First-principles data

Within r2SCAN+rVV10, tetragonal Hf3Te2 (001) deposited on cubic NaBr (100) (remark: this method failed a lab check: work of separation) is found to have a work of separation of 0.223 J/m2.
Within r2SCAN+rVV10 with HSE06 band edges, a cubic LiI (100)/monoclinic As2Se3 (010) heterostructure is found to have a valence band offset (film relative to the substrate) of -0.502 eV and a conduction band offset (film relative to the substrate) of 2.50 eV.
body-centered tetragonal In (101) deposited on cubic BAs (111)A, coincidence cell 2 was studied in r2SCAN+rVV10 (remark: this method failed a lab check: work of separation), where its work of separation equals 1.96 J/m2.
cubic Ir (110) deposited on TaN (10-10) (P-6m2) was studied in r2SCAN+rVV10, where its work of separation equals 3.10 J/m2, its minimum distance across the interface d_min equals 2.03 angstrom and its ΔΦ (film relative to the substrate) equals -0.230 eV.
Within r2SCAN+rVV10, fcc Cu (111) deposited on cubic BAs (111)A, coincidence cell 2 is found to have a minimum distance across the interface d_min of 2.17 angstrom and an interfacial dipole of 0.912 eV.
an AlGaN (Al fraction 0.125)/AlN heterostructure, (0001) orientation, at the in-plane lattice constant of AlN was studied in HSE06+SOC (remark: this method failed a lab check: barrier for holes), where its valence band offset (first layer relative to the second layer) equals 0.778 eV.
When Ag on CdSe is measured, the Schottky barrier for electrons is 0.43 eV (300 K, n-type). Within r2SCAN with HSE06 band edges, CdSe (10-10) covered by Ag (remark: this method failed a lab check: a barrier's change between two contacts on one III–V crystal; this method failed a lab check: a barrier's change between two nitrides or other such compounds on Si or Ge) is found to have an n-type Schottky barrier of 0.0219 eV and a p-type Schottky barrier of 1.39 eV.
Fm-3m NaI(100) on Pnma GeSe(100) was studied in r2SCAN+rVV10 with HSE06 band edges, where its valence band offset (film relative to the substrate) equals -1.32 eV and its conduction band offset (film relative to the substrate) equals 1.82 eV.
Within r²SCAN, cubic MnFeCoRh (space group F-43m) is found to have a bulk elastic modulus of 198 GPa.
Within r²SCAN, orthorhombic Zr3Te (space group Amm2) (remark: the magnetic order is undecided) is found to have a magnetization M of 0.00 μB/atom.
Within r2SCAN+rVV10, cubic TaN (100) deposited on hexagonal BN (0001) is found to have a minimum distance across the interface d_min of 2.77 angstrom and an interfacial dipole of 0.979 eV.
Within r2SCAN+rVV10 with HSE06 band edges, a tetragonal SnO2 (110)/orthorhombic GeS (100) heterostructure is found to have a valence band offset (film relative to the substrate) of -2.95 eV and a conduction band offset (film relative to the substrate) of -1.78 eV.
orthorhombic Pd3Te2 (010) deposited on cubic KCl (100) was studied in r2SCAN+rVV10 (remark: this method failed a lab check: work of separation), where its work of separation equals 0.382 J/m2.
orthorhombic LaScO3 (100) deposited on orthorhombic LaInO3 (100) was studied in r2SCAN+rVV10, where its work of separation equals 2.83 J/m2, its minimum distance across the interface d_min equals 2.10 angstrom and its interfacial dipole equals -0.125 eV.
Fd-3m YNi2(111) on P63/mmc BN(0001) was studied in r2SCAN+rVV10 with HSE06 band edges (remark: this method failed a lab check: a barrier's change between two metals on one substrate), where its n-type Schottky barrier equals 1.56 eV and its p-type Schottky barrier equals 3.96 eV.
Within r²SCAN, the (2-1-12) surface plane of trigonal Zn2Cr7SbSe2S6 (space group P-31m) is found to have a workfunction of 4.11 eV.
Within r²SCAN, BiMgZnInO6 (space group R3) is found to have a crystallographic density Dx of 7.15 g/cc, a decomposition energy (negative if stable) of 15 meV/atom and a crystal binding energy relative to isolated atoms of 4.20 eV per atom.
Within r²SCAN, tetragonal ErTaIr6 (space group P4/mmm) is found to have a mean atomic volume of 15.4 Å3/atom.
a-ZrO2 with a BaY metal gate was studied in r2SCAN with HSE06 band edges (remark: a learned potential made the glass; doubtful), where its p-type Schottky barrier equals 4.42 eV.
Within r2SCAN+rVV10, pyrochlore La2Sn2O7 (100) deposited on cubic SrTiO3 (100) is found to have a work of separation of 1.90 J/m2, a minimum distance across the interface d_min of 1.89 angstrom and an interfacial dipole of -1.10 eV.
Experimentally, Ni3In (P63/mmc) has a band gap of 0 eV (a metal, no gap). Within GGA-PBEsol, D019 Ni3In is found to have a calculated band gap Eg of 0.00 eV.
Fe(110) on NbC(001) (rock salt structure) was studied in r2SCAN+rVV10, where its work of separation equals 3.37 J/m2, its work of adhesion (limited to the metal's work of cohesion) equals 3.37 J/m2, its θc equals 79.2 deg and its interface distance d_int equals 1.41 angstrom.
Within r2SCAN+rVV10, rock-salt LiF (100) deposited on cubic CaF2 (110), coincidence cell 2 is found to have a work of separation of 0.633 J/m2, a minimum distance across the interface d_min of 2.01 angstrom and an interfacial dipole of 0.478 eV.
bcc Na (110) deposited on hexagonal AlN (10-10), coincidence cell 2 was studied in r2SCAN+rVV10, where its minimum distance across the interface d_min equals 2.50 angstrom and its interfacial dipole equals -0.663 eV.
Within r²SCAN, the (041) surface plane of orthorhombic ErReB4 (space group Pbam) is found to have a workfunction of 4.08 eV.
Within r2SCAN+rVV10, a film of Rh (001) on YVO4 (100) (zircon structure) (remark: this method failed a lab check: a work of adhesion's change between two substrates) is found to have a work of separation of 1.22 J/m2, a work of adhesion (limited to the metal's work of cohesion) of 1.22 J/m2 and a θc of 127 deg.
Within r2SCAN+rVV10 with HSE06 band edges, a rhombohedral Al2O3 (0001)/orthorhombic FeP2 (010) heterostructure is found to have a valence band offset (film relative to the substrate) of -1.42 eV and a conduction band offset (film relative to the substrate) of 5.16 eV.
Within r2SCAN+rVV10, C15 YRh2 (110) deposited on cubic MgS (100), coincidence cell 2 (remark: this method failed a lab check: work of separation) is found to have a work of separation of 1.69 J/m2.
PrIr4Ga (space group P-6m2) was studied in r²SCAN (remark: 4f levels left out), where its calculated band gap Eg equals 0.00 eV.
fcc Ni (100) deposited on rock-salt LiF (100) was studied in r2SCAN+rVV10, where its minimum distance across the interface d_min equals 2.20 angstrom and its interfacial dipole equals 1.63 eV.
Within r2SCAN+rVV10, fcc Au (100) deposited on bcc V (100), coincidence cell 2 is found to have a work of separation of 4.67 J/m2, a minimum distance across the interface d_min of 2.72 angstrom and a ΔΦ (film relative to the substrate) of 1.22 eV.
Within r²SCAN, tetragonal DyRu2Si2 (space group I4/mmm) is found to have a modulus of elasticity in shear of 87 GPa and an E of 223 GPa.